DFT results

Crystal  Symmetry  Method  Atomic volume [Å^3/atom]  measured
iridium silicide Ir3Si  P4/mmm  DFT-r2SCAN  13.7  -
Tl3PS4  P-1  DFT-r2SCAN  27.1  Tl3PS4 (Pnma): volume 26.53 Å³/atom (diffraction)